DFT results

scheelite-type SrMoO4 (I41/a), Y substituting for Mo, 25% Y by hybrid DFT (HSE06) -> lattice constant c 12.01 Å, mean distance from the doped site to its 4 nearest neighbours 2.161 Å, change in volume per atom 4.348 %
trigonal silver fulminate (AgNCO) (#148), C-site Si (Si_C), 1 out of 6 by DFT (PBEsol) -> lattice constant c 5.648 Å, mean distance from the doped site to its nearest neighbour 1.613 Å, change in volume per atom 6.312 %
PtTe₂ (#164), Pt-site In (In_Pt), 1 out of 9 by DFT (r2SCAN) (remark: doubtful) -> lattice constant c 5.916 Å, change in volume per atom 6.862 %
ilmenite SnCdO₃ (#148), O-site Si (Si_O), 1 out of 24 by DFT (r2SCAN) -> lattice constant c 15.09 Å, mean distance from the doped site to its 3 nearest neighbours 1.950 Å, change in volume per atom 5.866 %
Al₅InP₂Sb₄ (#8), Al-site Ga (Ga_Al) (site 2 of 5), x_Ga = 20% by hybrid DFT (HSE06) (remark: doubtful) -> lattice constant c 8.501 Å, change in volume per atom 0.060 %
PNF₂ (#36) by HSE06+D3 -> lattice constant c 4.989 Å; vs lab value: a = 8.69, b = 5.38, c = 4.86 Å (diffraction, on the paper's own axes)
beta-Ge₃N₄, Ge-site Pt (Pt_Ge), 1 out of 12 by hybrid DFT (HSE06) -> lattice constant c 3.073 Å, mean distance from the doped site to its 4 nearest neighbours 2.000 Å, change in volume per atom -0.232 %
NiAl2O4 (I41/amd), P substituting for O, 1 in 16 by DFT (PBEsol) -> lattice constant c 7.776 Å, change in volume per atom 3.031 %
BaBr2F8 (I-4), S substituting for F (site 2 of 4), 1 in 32 by DFT (PBEsol) -> lattice constant c 7.896 Å, mean distance from the doped site to its nearest neighbour 2.138 Å, change in volume per atom 2.750 %